{"formula": "tetragonal Ca2H5Ir", "sg": "I4mm, No. 107", "xc": "MS1", "cell volume per atom [Å³/atom]": 12}
{"formula": "orthorhombic B2Mo2Ni", "xc": "DFT-r2SCAN", "dimensionless electron–phonon coupling λel-ph": 0.247, "electron mean free path (EMFP) at room temperature [nm]": 7.841}
{"formula": "tetragonal AlTi3W2", "sg": "P4/mmm, No. 123", "xc": "WC", "electronic density of states near the Fermi level (within about 0.2 eV) [states/eV per atom]": 0.931}
{"formula": "PtGeTe", "sg": "Pmn21", "xc": "HISS+SOC", "calculated band gap [eV]": 0.0}
{"formula": "LiVF6", "sg": "C2/m", "case": "+2.4% uniaxial strain along [001]", "xc": "DFT-PBEsol", "remark": "without LO-TO splitting", "maximum zone-center phonon frequency (no LO-TO splitting) [cm-1]": 674}
{"formula": "tetragonal Co2FeGa", "sg": "P4/mmm, No. 123", "xc": "DFT-r2SCAN", "cell volume per atom [Å³/atom]": 11, "experiment": "Co2FeGa (Fm-3m): volume 11.80 Å³/atom (diffraction)"}
{"formula": "orthorhombic AlN3Sc2", "sg": "Immm, No. 71", "case": "at p = 5 GPa", "xc": "PET-OMat-S (machine-learned potential)", "cell volume per atom [Å³/atom]": 10}
{"formula": "VCr2", "sg": "Fd-3m", "xc": "DFT-HSE06", "calculated band gap [eV]": 0.0}
{"formula": "orthorhombic CGe3Si2", "sg": "Imm2, No. 44", "case": "at p = 5 GPa", "xc": "DFT (LDA)", "remark": "without LO-TO splitting", "maximum zone-center phonon frequency (no LO-TO splitting) [cm-1]": 686}
{"formula": "orthorhombic Al2In2PSb3", "sg": "Pmm2, No. 25", "xc": "DFT-PBEsol", "remark": "doubtful", "hole effective mass (harmonic mean over directions) [mₑ]": 0.102}
{"formula": "orthorhombic Al2LaY", "sg": "Amm2, No. 38", "case": "constrained to the LaYGa2 lattice", "xc": "DFT-r2SCAN", "dimensionless electron–phonon coupling λel-ph": 0.400, "electron mean free path (EMFP) at room temperature [nm]": 3.520}
{"formula": "tetragonal CoGa2Se4", "sg": "I-42m, No. 121", "case": "constrained to the MnGa2Se4 lattice", "xc": "PBEsol+DMFT", "largest long-lived d-shell local moment in the paramagnetic state [Bohr magnetons]": 2.772, "max. instantaneous d moment [Bohr magnetons]": 2.827}